DFT results

Ti5C2N3 (I4/mmm), (110) in-plane biaxial strain of -0.5%
functional: DFT (PBEsol)
DOS within ~0.2 eV of E_F: 0.329 states/eV per atom
ΔE vs. the undeformed cell: 1.086 meV/atom
average of the two in-plane principal stresses (tension taken as positive): -3.539 GPa

PbSi4C3Ge2 (R3m), at a pressure of 8 GPa
functional: GFN1-xTB (tight binding)
cell volume per atom: 15 A^3/atom

HfFe6Ge6 (P6/mmm), in the ferromagnetic phase
functional: DFT (PBE)
magnetic moment per atom: 0.6 μB/atom

BiInSb2Te6 (R3m)
functional: DFT (LDA)
remark: without LO-TO splitting
ω_max(Γ): 164 1/cm

Ni2InSb (Fm-3m), at a pressure of 4 GPa
functional: DFT (PBE)
DOS within ~0.2 eV of E_F: 0.496 states/eV per atom
Fermi velocity averaged over the Fermi surface: 4.683 10⁵ m/s

Re3Ir (I4/mmm)
functional: DFT (r2SCAN)
DOS within ~0.2 eV of E_F: 0.700 states/eV per atom
Fermi velocity averaged over the Fermi surface: 5.941 10⁵ m/s

TaTiN2 (Imm2), (010) plane strained biaxially by +3%, remaining dimensions unchanged
functional: DFT (PBE)
average nearest-neighbour interatomic distance: 2.232 Å
smallest first-neighbour distance of tantalum: 2.231 Å
maximum first-shell Ta–neighbour separation r_max: 2.232 Å

SrZn2Ga2 (P4/nmm)
functional: PW91
cell volume per atom: 21 A^3/atom

GeGa2Te4 (R-3m)
functional: DFT (LDA)
C33: 40.01 GPa
C44: 6.84 GPa

SbVSe4, 2D sheet
functional: DFT (PBE)
remark: not the ground state
vacuum work function: 5.4 eV

Ge2BiIn3Te8 (Pm)
functional: DFT (PBEsol)
DOS within ~0.4 eV of E_F: 0.540 states/eV per atom

MnZn3 (P4/mmm), (100) in-plane biaxial strain of +2.25%
functional: PET-OMat-S (machine-learned potential)
remark: doubtful
ΔE vs. the undeformed cell: 5.628 meV/atom
average of the two in-plane principal stresses (tension taken as positive): 2.682 GPa

Fe5Pt3Ni2 (P4/mmm)
functional: AM05
magnetic moment per atom: 1.6 μB/atom

RbScH4 (I-4m2)
functional: DFT (PBEsol)
density: 2.376 g cm⁻³
average nearest-neighbour interatomic distance: 2.058 Å
unit-cell edge length a: 7.893 Å
c-axis lattice parameter: 3.017 Å
mean distance d_avg of the 4 nearest atoms from the Sc site: 1.941 Å

InGaN2 (P3m1)
functional: PW91
ΔE_f: -0.1 eV per atom

Sn3Ge3Si2 (P3m1)
functional: DFT (PBEsol)
DOS within ~0.2 eV of E_F: 0.078 states/eV per atom
isotropic shear modulus μ (Hill approximation): 35.47 GPa
Young's modulus (Voigt–Reuss–Hill average): 88.64 GPa
C11: 108.8 GPa
C12: 37.93 GPa
C13: 27.10 GPa

TiTaRu2 (Fm-3m)
functional: DFT (PBEsol)
Fermi velocity averaged over the Fermi surface: 3.517 10⁵ m/s

wurtzite cadmium sulfide (P63mc), +2% uniaxial deformation along [11-20]
functional: DFT (r2SCAN)
calculated E_g^dir: 1.659 eV
observed: unstrained CdS (hexagonal, P63mc): band gap = 2.42 eV

10H-zinc sulfide (P63mc), (0001) plane strained biaxially by +1.5%, remaining dimensions unchanged
functional: HSE06@PBE
calculated E_g^dir: 3.216 eV
observed: unstrained ZnS (β, F-43m): band gap = 3.54 eV (300 K)

copper magnesium tin selenide (I-42m)
functional: DFT (LDA)
calculated band gap E_g: 0.0 eV

SiGe (P21/m), (001) in-plane biaxial strain of -2%
functional: MACE-MPA-0 (machine-learned potential)
remark: without LO-TO splitting
ω_max(Γ): 428 1/cm
observed: Si0.5Ge0.5 (diamond-type random alloy, Fd-3m): highest zone-centre phonon = 490 cm⁻¹ (film, 300 K, Raman scattering)

RhCo2 (P-3m1)
functional: MACE-MPA-0 (machine-learned potential)
cell volume per atom: 12 A^3/atom

Cu2BiS3 (P21/c)
functional: revPBE+D3
remark: doubtful: it includes the strain energy of another functional's geometry
ΔE_f: -0.3 eV per atom

Sr3CrN3 (P63/m), at 2.5 GPa
functional: DFT (PBE)
relative volume change: -4.416 %